Calculated properties

According to r2SCAN+rVV10, orthorhombic Sr4Sb2S (space group Cmce, no. 64) has a mean Bader charge (Sr) of 1.43 e, a mean Bader charge (Sb) of -2.07 e and a mean Bader charge (S) of -1.56 e.
According to r2SCAN meta-GGA, Sr2FeSbO6 (space group I4/m) has a Curie Weiss temperature of -299 K.
At the r2SCAN meta-GGA level, orthorhombic Co3Pt (space group Imm2, no. 44) shows an elastic constant (C11) of 357 GPa, an elastic constant (C12) of 146 GPa, an elastic constant (C13) of 194 GPa, an elastic constant (C22) of 416 GPa, an elastic constant (C23) of 123 GPa and an elastic constant (C33) of 368 GPa.
According to r2SCAN+rVV10, triclinic C26H24Cl2N8NiO10S2 (space group P-1, no. 2) has a mean Bader basin volume (Ni) of 9.0 Å³, a mean Bader basin volume (C) of 9.9 Å³, a mean Bader basin volume (O) of 16.3 Å³, a mean Bader basin volume (N) of 13.6 Å³, a mean Bader basin volume (H) of 5.9 Å³ and a mean Bader basin volume (S) of 25.1 Å³.
At the r2SCAN + spin-orbit coupling level, monoclinic Li2Ag2MgF6 (space group C2/m, no. 12) shows a valence spin splitting of 0.00 meV, a valence spin splitting coefficient α of 0.00 eV Å, a conduction spin splitting of 0.00 meV and a conduction spin splitting coefficient α of 0.00 eV Å.
According to r2SCAN shifted to the HSE06 gap, orthorhombic La4O4(PO4)Cl (space group Pmn21, no. 31) has an onset of direct absorption at 1 per μm of 6.36 eV, a computed onset above band gap of 0.31 eV, an onset of direct absorption at 10 per μm of 6.74 eV, a direct absorption at 589 nm of 0.00 per μm and an efficiency of an ideal solar cell 0.5 μm thick by direct absorption of 0.0 %.
At the r2SCAN+rVV10 shifted to the HSE06 gap level, monoclinic Rb2CeCu2Se4 (space group C2/m, no. 12) shows a computed onset above band gap of 0.22 eV, an onset of direct absorption at 10 per μm of 1.91 eV, a direct absorption at 589 nm of 15 per μm and an efficiency of an ideal solar cell 0.5 μm thick by direct absorption of 24.4 %.
At the r2SCAN meta-GGA level, orthorhombic Ca2MnGaSe5 (space group Cmc21, no. 36) shows a quadrupole coupling size (Ga) of 15.9 MHz and a highest NQR line (Ga) of 8.12 MHz.
At the r2SCAN meta-GGA level, YSc2HfN4 (space group P2/m) shows an interband ε2 (3 eV) of 3.2 and an interband ε2 (5 eV) of 5.2.
At the r2SCAN meta-GGA level, VMnNi6 (space group P4/mmm) shows a shear modulus of 104 GPa, a Young's modulus of 267 GPa, a Poisson ratio of 0.29, a density of 8.63 g/cm³, a hydrostatic bulk modulus of 208 GPa and a universal anisotropy index of 0.79.
According to r2SCAN meta-GGA, monoclinic Ba6PdAg3 (space group P21/c, no. 14) has a nearest neighbours (Ba–Pd) of 3.12 Å and a nearest neighbours (Ba–Ag) of 3.28 Å.
According to r2SCAN meta-GGA, orthorhombic CsClO4 (space group Pnma, no. 62) has a volume of 19 Å³/atom. Experiment gives CsClO4 (F-43m) a volume of 21.01 Å³/atom (diffraction).
According to r2SCAN meta-GGA, Ba4Pd2O (space group I4/mmm) has an interband ε2 (3 eV) of 7.8 and an interband ε2 (5 eV) of 3.5.
According to r2SCAN meta-GGA, orthorhombic TiNb6Mo5 (space group Cmmm, no. 65) has a formation energy of -0.1 eV/atom.
According to r2SCAN+U, double perovskite Sr2ErMoO6 has an elastic constant (C44) of 68.5 GPa, an elastic constant (C55) of 73.1 GPa, an elastic constant (C66) of 94.7 GPa, an elastic constant (C15) of -0.6 GPa, an elastic constant (C25) of -0.5 GPa and an elastic constant (C35) of 7.5 GPa.
At the r2SCAN meta-GGA level, monoclinic SnIrS (space group P21/c, no. 14) shows a bulk over shear modulus of 1.79, a longitudinal sound speed of 4.74 km/s, a transverse sound speed of 2.69 km/s, a mean sound speed of 2.99 km/s, a Debye temperature of 333 K and a minimum lattice thermal conductivity of 0.79 W/(m K).
According to r2SCAN+U+rVV10, triclinic KCu2MnCl8 (space group P-1, no. 2) has an electron density of states mass of 5.0 m_e, an effective density of conduction states at 300 K of 2.8e+20 per cm³, a distance to the next conduction band of its spin of 0.09 eV, a hole mass of 3.5 m_e, a hole density of states mass of 5.6 m_e and an effective density of valence states at 300 K of 3.3e+20 per cm³.
At the r2SCAN+U level, CuFe2H2As2O10 (space group P-1) shows a field gradient Vzz (H) of 3.31 ×10²¹ V/m², a field gradient's asymmetry (H) of 0.16, a quadrupole coupling size (H) of 0.229 MHz, a highest NQR line (H) of 0.181 MHz, a field gradient Vzz (As) of 10.7 ×10²¹ V/m² and a field gradient's asymmetry (As) of 0.22.
According to r2SCAN + spin-orbit coupling, triclinic Sr2(Se2O5)(SeO3) (space group P-1, no. 2) has a valence spin splitting of 0.00 meV, a valence spin splitting coefficient α of 0.00 eV Å, a conduction spin splitting of 0.00 meV and a conduction spin splitting coefficient α of 0.00 eV Å.
At the r2SCAN+rVV10 shifted to the HSE06 gap level, hexagonal BaBi2S4 (space group P-6, no. 174) shows a computed onset above band gap of 0.09 eV, an onset of direct absorption at 10 per μm of 2.68 eV, a direct absorption at 589 nm of 2.7 per μm and an efficiency of an ideal solar cell 0.5 μm thick by direct absorption of 22.9 %.
At the r2SCAN meta-GGA level, tetragonal TaPt6Al (space group P4/mmm, no. 123) shows a states at the Fermi level of 0.16 per eV per atom.
At the r2SCAN+rVV10 level, Au2SnTe3 (space group P-3m1) shows an interband ε2 (0.5 eV) of 118, an interband ε2 (0.75 eV) of 95, an interband ε2 (1 eV) of 59, an interband ε2 (1.25 eV) of 51, an interband ε2 (1.5 eV) of 43 and an interband ε2 (2 eV) of 21.
According to r2SCAN meta-GGA, Bi2CdNpO8 (space group Cmmm) has a resistivity times mean free path along worst axis of 196 ×10⁻¹⁶ Ω m² and a spin polarisation of current of -22 %.
At the HSE06 hybrid DFT level, tetragonal CePaSi2O8 (space group I-4m2, no. 119) shows a sizes of the largest moments within atomic spheres (Ce) of 0.93 μB.
At the r2SCAN meta-GGA level, cubic Ni2MnAl (space group Fm-3m, no. 225) shows a density of 6.91 g/cm³.
According to r2SCAN meta-GGA, tetragonal Y2CoGaC (space group P4/mmm, no. 123) has a volume of 18 Å³/atom.
At the r2SCAN meta-GGA level, Zr2AuZn2 (space group P4/mbm) shows a states at the Fermi level per eV per atom of its element (Zr 4d) of 1.07, a states at the Fermi level per eV per atom of its element (Au 5d) of 0.094 and a states at the Fermi level per eV per atom of its element (Zn 3d) of 0.021.
According to r2SCAN meta-GGA, rhombohedral K2PtTe3O12 (space group R-3m, no. 166) has a volume of 14 Å³/atom.
According to r2SCAN meta-GGA, Ti2TaZn3 (space group P4/mmm) has a unscreened plasma energy of free electrons of 4.77 eV, a least unscreened plasma energy over polarisations of 3.25 eV, a lowest plasmon of 15.92 eV, a sunlight absorbed by an opaque piece of 43 %, a daylight through a 10 nm film of 25 % and a width of hyperbolic range of 0.00 eV.
According to r2SCAN+rVV10, monoclinic Sr(SH)2·2H2O (space group C2/m, no. 12) has a mean electron effective mass of 0.42 m_e.
According to r2SCAN meta-GGA, tetragonal Sc3HfNi4 (space group I4/mmm, no. 139) has an electrons per atom (filled shells, Sc 3d) of 1.9, a band centre from the Fermi level (filled shells, Sc 3d) of -2.29 eV, an electrons per atom (filled shells, Hf 5d) of 3.2, a band centre from the Fermi level (filled shells, Hf 5d) of -2.65 eV, an electrons per atom (filled shells, Ni 3d) of 8.9 and a band centre from the Fermi level (filled shells, Ni 3d) of -2.20 eV.
At the r2SCAN meta-GGA level, L11 PtCu (space group R-3m, no. 166) shows a volume of 14 Å³/atom.